Calculated properties

[PW91] AuSn4, slab cut parallel to the (001) plane, thickness ~10 Å, Bi replacing the outermost Sn atoms: WF = 3.94 eV
[DFT-PBE] ZnCd2S3 [Cmc21]: maximum zone-centre vibrational frequency of the computational cell = 298.9 cm-1, formation energy referenced to the P63mc phases of CdS and ZnS = 3.987 meV/atom
[DFT-PBEsol] PtSeTe [P3m1, No. 156], neutral selenium-on-platinum antisite, 27-atom simulation cell: average outward movement of the atoms coordinating the defect site = 0.167 Å, largest displacement of a host atom = 0.209 Å
[PBE+D3(BJ)] TlInP2(11-20) surface [R3m, No. 160], t_film = 10.7 Å: conduction band minimum below the vacuum level = 4.61 eV
[rev-vdW-DF2] Ba8Bi2AsP [Amm2]: near-Fermi-level density of states (DOS, window half-width ≈ 0.4 eV) = 0.550 states/eV per atom, maximum zone-centre vibrational frequency of the computational cell = 153.3 cm-1
[DFT-PBE] NaCrSe2 [R-3m], Ca substituting for Na, 1 in 7: total spin moment ms of the cell = 22 μ_B, maximum atom-resolved spin moment = 3.166 μ_B
[DFT-r2SCAN] Al5P3As2 [Cm, No. 8], neutral arsenic vacancy defect (site 2 of 2), 30-atom simulation cell (remark: doubtful): total spin moment ms of the cell = 0.333 μ_B, maximum atom-resolved spin moment = 0.035 μ_B
[DFT-PBEsol] PtPdSi2 [P21/m], In substituting for Si (site 1 of 2), under -3% of biaxial strain in the (010) plane (on the ordered crystal's own axes), 1 in 16: a-axis length = 5.376 Å, unit cell dimension b = 3.731 Å, lattice parameter c = 5.799 Å, average nearest-neighbor distance at the 8-coordinate dopant site = 2.705 Å, volume change per atom = 1.237 %
[DFT-PBE] YSc2InN4 [I-4m2, No. 119], nitrogen-site silicon (next to 2 In, 3 Sc and 1 Y), 1-in-16 replacement (remark: doubtful): total spin moment ms of the cell = 0.332 μ_B, maximum atom-resolved spin moment = 0.060 μ_B
[DFT-PBE] Pd6Pt2GeSi7 [Pm, No. 6] (remark: doubtful: it includes the strain energy of another functional's geometry): heat of formation = -0.51 eV per atom
[DFT-PBE] NbWMoC3 [Amm2]: heat of formation = -0.20 eV per atom
[rev-vdW-DF2] Mo3SnS8 [P-6m2]: a-axis length = 3.276 Å, lattice parameter c = 24.41 Å
[PBE+rVV10L] RbYCdAs2(010) surface [Cmc2_1, No. 36], t_film = 7.5 Å: conduction band minimum below the vacuum level = 3.08 eV
[DFT-PBE] Mg2Ag5 [C2/m], (001) surface, 19.8 Å film: specific surface energy = 0.98 J/m²
[DFT-PBE] CsRbPb2Sn2O7 [P3, No. 143]: me* = 0.88 m_e
[PBE+D3(BJ)] Bi2O2BrCl [Imma, No. 74], bismuth-site cadmium (site 2 of 2), 1-in-8 replacement: a-axis length = 5.494 Å, unit cell dimension b = 5.506 Å, lattice parameter c = 15.68 Å, average nearest-neighbor distance at the 4-coordinate dopant site = 2.397 Å, volume change per atom = -0.549 %
[DFT (LDA)] FeSi-type RhSn: heat of formation = -0.49 eV per atom
[HSE06@PBE] InGa5P3As3(10-10) surface [P31m, No. 157], t_film = 12.0 Å: calculated VBM–CBM gap = 1.87 eV
[PBE0] sinoite (disilicon dinitride oxide), (110) slab, t_film = 14.1 Å: calculated smallest valence-to-conduction band gap at the same k-point = 6.181 eV
[PET-OMat-S (machine-learned potential)] CoAg [P-6m2, No. 187]: volume per atom = 14.6 A^3/atom
[PW91] rock-salt ZrN [Fm-3m], (110) surface, 11.4 Å film: WF = 2.81 eV [lab value: ZrN (Fm-3m): work function 3.9 eV]
[DFT-PBEsol] Ta2O5 [Cmmm], (010) surface, 19.5 Å film: specific surface energy = 0.75 J/m²
[DFT-PBE] orthorhombic lead(II) fluoride(001) surface, t_film = 11.7 Å: specific surface energy = 0.16 J/m²
[DFT-r2SCAN] Al3PAs2 [I-4m2, No. 119], neutral aluminum vacancy defect (next to 4 As), 30-atom simulation cell: calculated largest gap near EF = 1.115 eV, calculated energy of the lowest unoccupied state relative to the highest occupied state = 0.184 eV
[DFT-PBE] Mn3Ni3AsP2 [P-6], Cu substituting for Ni, 1 in 9 (remark: not the ground state): a-axis length = 5.981 Å, lattice parameter c = 3.487 Å, average nearest-neighbor distance at the 4-coordinate dopant site = 2.345 Å, volume change per atom = 0.536 %
[DFT-r2SCAN] wolframite indium tantalate(001) surface, t_film = 7.8 Å: conduction band minimum below the vacuum level = 3.65 eV
[DFT-PBE] VAlO3 [R3c], Sn substituting for V, 1 in 8: total spin moment ms of the cell = 15 μ_B, maximum atom-resolved spin moment = 1.988 μ_B
[MACE-MPA-0 (machine-learned potential)] AuCuSb2 [P-3m1], Pt substituting for Cu, 1 in 9: substitutional energy = -0.89 eV
[DFT-PBEsol] MoGe2, (001) film, about 12 Å thick, with As for the outermost Ge: near-Fermi-level density of states (DOS, window half-width ≈ 0.2 eV) = 0.792 states/eV per atom
[DFT-PBE] wurtzite gallium(III) arsenide: volume per atom = 24.0 A^3/atom [lab value: GaAs (F-43m): volume 22.59 Å³/atom (diffraction)]
[DFT-HSE06] Hf3Se2S4, 2D slab: calculated VBM–CBM gap = 1.67 eV
[DFT-PBEsol] PbSiGe2 [R3m, No. 160]: near-Fermi-level density of states (DOS, window half-width ≈ 0.2 eV) = 0.138 states/eV per atom